We ran DFT-PBE on Ni1 Pt1 Si2(100) surface (space group No. 31) (thickness t = 3.5 Å) and found that its density of states within about 0.2 eV of the Fermi energy is 0.616 states/eV per atom.
We ran DFT-PBE on tetragonal barium dioxide(001) surface (space group No. 139) (thickness t = 13.8 Å) and found that its average nearest-neighbor distance is 1.907 Å, its separation of the film's two opposite outermost atomic planes is 11.96 Å and its shortest interatomic distance is 1.501 Å.
When the (101) surface of rutile (titania) (thickness t = 5.0 Å) is calculated with PET-MAD-S 1.6 (machine-learned potential), the surface energy per unit area is 1.1 J/m2. As measured, TiO2 (rutile, P42/mnm) has a mean surface energy of 2.2 J/m² (surface enthalpy).
We ran DFT (LDA) on C at the N position (next to 3 B) in B1 N2 Sb1 (space group No. 164) (1 out of 16) and found that its net spin magnetisation per cell is 1 μ_B and its largest local spin magnetic moment μ_spin is 0.249 μ_B.
When Cu3 Sn1 (space group No. 194) is calculated with DFT-r2SCAN, the density of states within about 0.2 eV of the Fermi energy is 0.247 states/eV per atom.
We ran r2SCAN+rVV10 on indium(III) antimonide (InSb) and found that its V/N is 35 Å³/atom. In experiments on it, the volume is 33.98 Å³/atom (diffraction).
We ran DFT-PBEsol on C1 N1 Nb1 Ti1 (space group No. 123) and found that its E_f is -1.2 eV per atom.
We ran DFT (LDA) on a neutral H interstitial defect in niobium mononitride (NbN) (space group No. 109) (simulation box of 36 atoms) and found that its calculated largest energy gap near the Fermi level is 0.326 eV and its calculated highest occupied to lowest unoccupied eigenvalue gap is 0.000 eV. Measurements on undoped NbN (phase not stated) find a band gap of 0 eV (a metal, no gap).
We ran PBEsol+D3 on ordered Cd0.25Zn0.75O (space group No. 156) and found that its calculated E_gap is 0.2 eV. Measurements on Cd0.25Zn0.75O (alloy, P63mc) find a band gap of 2.46 eV (film, near-band-edge luminescence).
We ran DFT (LDA) on Ag at the Zn position in ordered LiZnAs0.25P0.75 (space group No. 215) (1 out of 8) and found that its a is 5.673 Å, its average distance from the dopant site to its 10 nearest neighbors is 2.682 Å and its per-atom volume change ΔV/V0 is 0.934 %.
When vanadium(IV) sulfide (VS2) (space group No. 136) is calculated with DFT-PBE, the density of states within about 0.2 eV of the Fermi energy is 0.781 states/eV per atom.
We ran SevenNet-0 (machine-learned potential) on a neutral La-site vacancy in lanthanum gallium oxide (LaGaO3) (space group No. 74) (30-atom cell, μi = μi(pure element)) and found that its E_form is 12.2 eV.